Simulation summary

* L12 ZrRh3: vdW-DF2 P-wave velocity 5.39 km/s, transverse acoustic velocity 2.97 km/s, Debye temperature (ΘD) 383 K [experiment: Debye temperature = 436 K (calorimetric)]
* Nd3Ga3Ge2O10S3 (P-62c): B3LYP average volume per atom 15.9 A^3/atom
* rock-salt rubidium iodide, at the r2SCAN+D4 geometry: DFT-r2SCAN high-frequency relative permittivity 2.66 [experiment: electronic permittivity = 2.61 (298 K)]
* Cs2HgSn3Se8 (P212121): LAK calculated lowest direct bandgap 1.60 eV [experiment: band gap = 1.96 eV (orthorhombic)]
* diaspore (aluminium oxide hydroxide): PBE0 lattice parameter a 9.406 angstrom, unit cell dimension b 2.839 angstrom, lattice parameter c 4.403 angstrom [experiment: a = 9.421, b = 2.845, c = 4.401 Å (diffraction, on the paper's own axes)]
* UO (Fm-3m): DFT-PBE average volume per atom 14.4 A^3/atom [experiment: volume = 14.89 Å³/atom (diffraction)]
* MoPt2-type VPt2: rVV10 heat of formation -0.51 eV per atom [experiment: formation enthalpy = -111.6 kJ/mol, or -0.3856 eV/atom (direct synthesis calorimetry at 1473 K)]
* LiOH (anhydrous lithium hydroxide) (P4/nmm): r2SCANh lattice parameter a 3.500 angstrom, lattice parameter c 4.292 angstrom [experiment: a = 3.56, c = 4.34 Å (tetragonal)]
* CuFeS2 (I-42d): r2SCAN+D4 Fe spin moment 3.34 μ_B [experiment: ordered moment = 3.9 μB (chalcopyrite, for Fe)]
* CeNiC2 (Amm2): HSEsol lattice parameter a 3.845 angstrom, unit cell dimension b 4.496 angstrom, lattice parameter c 6.045 angstrom [experiment: a = 3.876, b = 4.548, c = 6.161 Å (orthorhombic CeNiC2 type, 300 K, neutron powder diffraction, on the paper's own axes)]
* NbRh3 (Pm-3m): LAK C33 369 GPa, C44 170 GPa, C66 170 GPa
* NaInO2 (sodium indate) (R-3m): DFT-HSE06 calculated energy band gap 3.59 eV [experiment: band gap = 3.9 eV (rhombohedral delafossite, powder, diffuse reflectance spectroscopy)]
* CeOs4P12 (Im-3): revPBE+D3 magnetic moment per atom 0.00 μ_B/atom
* fcc calcium metal: DFT-PBEsol average volume per atom 40.6 A^3/atom [experiment: volume = 43.93 Å³/atom (298 K, diffraction)]
* Ruddlesden-Popper Ba3Zr2S7 (P42/mnm): DFT-r2SCAN lattice parameter a 7.126 angstrom, lattice parameter c 25.462 angstrom [experiment: a = 7.071, c = 25.418 Å (n=2 Ruddlesden-Popper, tetragonal, single crystal, 100 K, single-crystal X-ray diffraction)]
* Cs5P5Se12 (P-4): LAK average volume per atom 35.2 A^3/atom [experiment: volume = 33.46 Å³/atom (292 K, diffraction)]